Formula  Symmetry  Case  Method  Remark  Energy of formation [eV per atom]  lab value
TiVO4  Pmn21  -  SCAN  doubtful: it includes the strain energy of another functional's geometry  -3.04  -
BaAg2ZrTe4  Cmm2, No. 35  -  SevenNet-l3i5 (machine-learned potential)  -  -0.76  -
RbNi4In6  P-6m2  -  DFT (PBEsol)  -  -0.06  -
RbLiPb2Cl6  P4/mmm, No. 123  -  RPBE  -  -1.27  -
HgAlGaSe4  I-4, No. 82  -  PET-MAD-S 1.6 (machine-learned potential)  -  -0.72  -
MnFeAuAl  F-43m, No. 216  -  DFT (PBE)  doubtful: it includes the strain energy of another functional's geometry  -0.09  -
CsBaClBr2  P4/mmm  -  MACE-MPA-0+D3(BJ) (machine-learned potential)  -  -2.32  -
PtAuAg2Zn4  Pmmm, No. 47  -  RPBE  doubtful: it includes the strain energy of another functional's geometry  -0.15  -
Nb6AlSb  Pm-3, No. 200  -  DFT (PBE)  doubtful: it includes the strain energy of another functional's geometry  -0.23  -
HgZnS2  P63mc, No. 186  -  DFT (PBEsol)  -  -0.45  -
L12 Pt3Sn  -  -  DFT (PBEsol)  doubtful: it includes the strain energy of another functional's geometry  -0.41  formation enthalpy = -200 kJ/mol (give or take 0.022, at 298 K, by direct calorimetry)
CaF2  Fm-3m, No. 225  -  SevenNet-0 (machine-learned potential)  -  -3.90  formation enthalpy = -1220 kJ/mol (298 K)
Co5PtNi4  P3m1, No. 156  -  PET-OMat-S (machine-learned potential)  -  0.03  -
ScV2CoH6  Amm2, No. 38  -  DFT-LDA  -  -0.35  -
Li6SiWSe8  P-42m, No. 111  -  DFT (PBE)  -  -0.84  -
Ba2TiFeO6  P4/mmm  -  DFT (PBEsol)  -  -2.62  -
ZrSe2  -  sheet  PET-OMAD-S (machine-learned potential)  -  -1.33  -
Cs2PbCl3I3  R3m, No. 160  -  DFT (PBE)  doubtful: it includes the strain energy of another functional's geometry  -1.15  -
HgGaO2  Cmmm, No. 65  -  SevenNet-l3i5 (machine-learned potential)  -  -1.14  -
GaScN2  P4/mmm, No. 123  -  PW91  doubtful: it includes the strain energy of another functional's geometry  -0.91  -
TiSi3C4  P3m1, No. 156  -  MACE-MPA-0 (machine-learned potential)  -  -0.18  -
LiAsCr4O8  Imm2, No. 44  -  DFT (PBEsol)  -  -1.84  -
HfCrN2  P3m1, No. 156  -  PET-OMat-S (machine-learned potential)  -  -0.92  -
Mo2RhNiAl4  R-3m, No. 166  -  revPBE  doubtful: it includes the strain energy of another functional's geometry  -0.28  -